First-principles data

InAuO (Cmme) (at 3 GPa) was studied in GGA-PBEsol, where its atomic volume equals 18.4 Å^3/atom. A freestanding sheet of SnSO₄ (isotropic in-plane strain of +1%) was studied in HSE06@PBE, where its electron affinity (EA) equals 3.15 eV. Within GGA-PBEsol, Li₂TaNbO₆ (R-3) ([1-100] axis strained by +2%, remaining dimensions unchanged) (remark: doubtful) is found to have an electron effective mass of 0.60 m₀. Cd₃HgZn₂S₆ (Cm) (+2.4% strain applied along the [100] axis) was studied in GGA-PBE, where its electron effective mass equals 0.11 m₀. ZnTlGaO4 (R3m) (-1% uniaxial strain along [11-20]) was studied in vdW-DF-cx, where its electron effective mass equals 0.11 m₀. InGa₃Se₄ (P3m1) was studied in PBE+D3(BJ), where its formation energy per atom equals -0.52 eV/atom. Within GGA-PBE, Li₄AgCl₅ (Immm) is found to have a hole conductivity effective mass (directional harmonic mean) of 1.540 m₀. A freestanding sheet of CdF₂ (uniaxial strain of +0.8% parallel to the shortest primitive vector) was studied in PET-OMat-S (machine-learned potential), where its lowest zone-centre optic mode frequency (negative when imaginary) equals 232.3 cm-1. Cu₂PbTiO₄ (I-4m2) (external pressure of 20 GPa) was studied in r²SCAN (remark: doubtful), where its density of states N(E) averaged over approximately E_F ± 0.2 eV equals 0.213 states/eV per atom. A freestanding sheet of CuO was studied in rSCAN, where its work function equals 4.90 eV. WMoO₆ (Pmm2) (biaxial ε_∥ = -2.4%, (001) plane) was studied in GGA-PBE, where its calculated E_g equals 0.23 eV. ScRu3C (Pm-3m) was studied in GGA-PBE, where its density of states N(E) averaged over approximately E_F ± 0.2 eV equals 0.683 states/eV per atom, its Hill shear modulus equals 141.3 GPa, its Hill-averaged Young's modulus equals 354.1 GPa, its elastic constant C11 equals 472.8 GPa, its elastic constant C12 equals 121.6 GPa and its elastic constant C44 equals 122.2 GPa. trigonal Se (P3221) (+0.8% biaxial strain in the (0001) plane) was studied in PET-MAD-S 1.6+D3(BJ) (machine-learned potential) (remark: doubtful: it relaxed to a cell whose proportions differ from the given one's by over 8%), where its lowest zone-centre optic mode frequency (negative when imaginary) equals 91.56 cm-1. Within LDA, Sc₂InN₃ (C2/m) (biaxial ε_∥ = +0.8%, (001) plane) is found to have a distance from scandium to the furthest atom in its first coordination sphere of 2.260 Å and an ε_⊥ (normal to the (001) plane) of -0.543 %. Within GGA-PBEsol, InSn (P6₃/mmc) (biaxial ε_∥ = +0.5%, (11-20) plane) is found to have an ε_⊥ (normal to the (11-20) plane) of -0.775 %. Within PW91, WMo (Cmmm) (biaxially strained by +1.5% in the (010) plane, cell otherwise fixed) is found to have a density of states N(E) averaged over approximately E_F ± 0.2 eV of 0.562 states/eV per atom, an average Fermi velocity of 7.377 10⁵ m/s and a mean in-plane stress σ_∥ (positive = tensile) of 8.892 GPa. Within HSE06@PBE, GeSi₂N₄ (Pm) is found to have a calculated E_g of 4.86 eV. LuCuSn (P6₃mc) (biaxial ε_∥ = -1.6%, (10-10) plane) was studied in PET-OMAD-S (machine-learned potential), where its atomic volume equals 19.7 Å^3/atom. PtMn₃ (Pm-3m) was studied in GGA-PBE (remark: not the ground state; without LO-TO splitting), where its highest-frequency Γ mode without LO–TO splitting equals 229 cm-1. Within r²SCAN, Ge3N4 (P31c) is found to have a lattice constant a of 8.223 Å, a c of 5.946 Å, a calculated density of 5.225 g/cc and a nearest-neighbor distance averaged over all atoms of 1.834 Å. Experimentally, it has a = 8.202, c = 5.941 Å (powder) and a density of 5.25 g/cm³ (α). Within PBE+D3(BJ), WMoS₂Te₂ (Pm) is found to have an atomic volume of 21.4 Å^3/atom. Within r²SCAN, SrIr2 (Fd-3m) (remark: without LO-TO splitting) is found to have a highest-frequency Γ mode without LO–TO splitting of 188 cm-1. Bi2Te3-type In2Te3 (R-3m) (on the lattice of Sb2Te3) was studied in LDA, where its density of states N(E) averaged over approximately E_F ± 0.2 eV equals 0.362 states/eV per atom. Within GGA-PBE, In2Al2SbPAs2 (P1) is found to have an atomic volume of 27.0 Å^3/atom.